DFT results

Calculations on CaPb2 in R-3m with LAK yield a D(E) averaged from about 0.2 eV below to about 0.2 eV above E_F of 0.176 states/eV per atom and an average Fermi velocity of 4.489 10⁵ m/s. With MACE-MPA-0+D3(BJ) (machine-learned potential), we obtain for trigonal RbTlHg2Sb2 (rubidium thallium mercury antimonide) in P-3m1 (in the unit cell of CsTlHg2Sb2) a Voigt–Reuss–Hill shear modulus of 10.13 GPa, a VRH Young's modulus of 26.36 GPa, an elastic modulus C11 of 52.26 GPa, an elastic modulus C12 of 27.61 GPa, an elastic modulus C13 of 19.03 GPa and an elastic modulus C33 of 16.47 GPa. Calculations on monoclinic HfZrVN2 (hafnium zirconium vanadium nitride) in Cm with PBEsol+DMFT yield a theoretical energy band gap of 0.00 eV. With HSE12s, we obtain for monoclinic Li5IrO4 (lithium iridium oxide) in C2/m a maximum local spin moment of 1.526 μ_B. With BLYP, we obtain for tetragonal Fe4IrCoSi2 (iron iridium cobalt silicide) in P-4m2 (remark: doubtful: it includes the strain energy of another functional's geometry) an E_f of -0.17 eV/atom. With DFT-r2SCAN, we obtain for monoclinic intermetallic Ba2Mg4NiPt in Pm an E_f of -0.33 eV/atom. Calculations on Si3C2Ge in Cm (-0.75% biaxial strain in the (001) plane) with SevenNet-l3i5 (machine-learned potential) yield an elastic strain energy of 0.733 meV atom⁻¹ and an average in-plane stress (tensile positive) of -1.149 GPa. With AK13, we obtain for CsCl-type SrO a theoretical energy band gap of 3.85 eV. In experiments on SrO (Fm-3m), the band gap is 5.7 eV. Calculations on tetragonal Li3BiSe4 (lithium bismuth selenide) in I-42m with PET-OMat-S (machine-learned potential) (remark: without LO-TO splitting) yield a highest optical phonon frequency at Γ of 338 cm^-1. Calculations on MnFeCoNi5 in Amm2 with DFT-r2SCAN yield a D(E) averaged from about 0.2 eV below to about 0.2 eV above E_F of 0.526 states/eV per atom, a Voigt–Reuss–Hill shear modulus of 87.26 GPa, a VRH Young's modulus of 227.4 GPa, a maximum local spin moment of 3.571 μ_B, a VRH Poisson's ratio of 0.303 and a longitudinal sound speed in the polycrystalline material of 5.953 km/s. With DFT-r2SCAN, we obtain for MnCoPd2Ni8 in P-1 (+2.4% biaxial strain in the (001) plane) a cell volume per atom of 12.0 Å³ per atom. Calculations on triclinic InPS2Se2 in P1 with DFT-PBEsol (remark: without LO-TO splitting) yield a highest optical phonon frequency at Γ of 520 cm^-1. With PBEsol+DMFT, we obtain for tetragonal intermetallic La2FeIr4Ga3 in P-4m2 (remark: not the ground state) a theoretical energy band gap of 0.00 eV. With HSE12, we obtain for orthorhombic Li2MgI4 (lithium magnesium iodide) in Imma a theoretical energy band gap of 3.57 eV. With DFT-HSE06, we obtain for trigonal Lu9Al3SO2 in P-3m1 an E_f of -1.10 eV/atom. Calculations on monoclinic AlGa3Sn4Te4 (aluminum gallium tin telluride) in Pm with PET-MAD-S 1.6 (machine-learned potential) (remark: doubtful: it includes the strain energy of another functional's geometry) yield an E_f of -0.24 eV/atom. Calculations on hexagonal Y2O3 in P-3m1 (-1% [11-20] uniaxial strain) with DFT-PBEsol yield an average electron effective mass of 0.77 mₑ. With DFT-HSE06, we obtain for CsCl-type CaO (under 2 GPa) a theoretical smallest direct gap of 4.841 eV and a directionally averaged hole effective mass (harmonic mean) of 0.716 mₑ. When CaO (phase not stated) at ambient pressure is measured, the smallest direct gap is 6.88 eV (2 K, at X). With DFT (LDA), we obtain for orthorhombic intermetallic Ni2In in Cmcm (+3% [100] uniaxial strain) a D(E) averaged from about 0.2 eV below to about 0.2 eV above E_F of 0.714 states/eV per atom. With MS0, we obtain for rhombohedral Ti2V2C3 (titanium vanadium carbide) in R3m (under 3 GPa) a cell volume per atom of 10.5 Å³ per atom. Calculations on orthorhombic SnGeSi8 in Imm2 (+2% [001] uniaxial strain) with DFT-PBEsol yield a theoretical energy band gap of 0.16 eV. Calculations on cubic intermetallic Mn2CoSn in F-43m (under 10 GPa) with DFT-PBEsol (remark: doubtful) yield a cell volume per atom of 12.4 Å³ per atom. Calculations on monoclinic Sc2Bi2Sb2Te9 in Cm with r2SCAN+D3(BJ) yield an average electron effective mass of 1.02 mₑ. Calculations on monoclinic As4S3Te3 in Cm (in the unit cell of Sb4S3Te3) with DFT (LDA) yield a theoretical smallest direct gap of 0.312 eV. Calculations on hexagonal Ti4AlC2S in P-6m2 with r2SCAN+rVV10 yield a D(E) averaged from about 0.2 eV below to about 0.2 eV above E_F of 0.269 states/eV per atom. With MACE-MPA-0 (machine-learned potential), we obtain for tetragonal intermetallic Sc3HfAg4 in P4/mmm a cell volume per atom of 20.3 Å³ per atom. With optPBE-vdW, we obtain for trigonal Ga4Al4N5As3 in P3m1 a D(E) averaged from about 0.4 eV below to about 0.4 eV above E_F of 0.185 states/eV per atom. With DFT-PBEsol, we obtain for monoclinic Mg8Pd2Ag4SnSi in C2/m (under 6 GPa) a D(E) averaged from about 0.4 eV below to about 0.4 eV above E_F of 0.276 states/eV per atom. Calculations on trigonal Sn3PtS6Se2 in P3m1 with vdW-DF-C09 yield a directionally averaged hole effective mass (harmonic mean) of 1.541 mₑ. With revTPSS, we obtain for trigonal BaYCu2Ge2 (barium yttrium copper germanide) in P-3m1 a D(E) averaged from about 0.2 eV below to about 0.2 eV above E_F of 0.413 states/eV per atom. With DFT-PBEsol, we obtain for VFeRhPt in Pmmm (at 12 GPa) (remark: doubtful) a D(E) averaged from about 0.2 eV below to about 0.2 eV above E_F of 0.658 states/eV per atom, an average Fermi velocity of 3.338 10⁵ m/s, a spin polarisation near the Fermi level of -33.55 %, a maximum local spin moment of 2.253 μ_B, an E_MCA (positive: easy axis, negative: easy plane) of -0.662 meV atom⁻¹ and a magnetocrystalline anisotropy constant K (K > 0 for an easy axis) of -8.454 MJ/m³. With TM, we obtain for TaHg5 in P4/mmm an E_f of 0.19 eV/atom.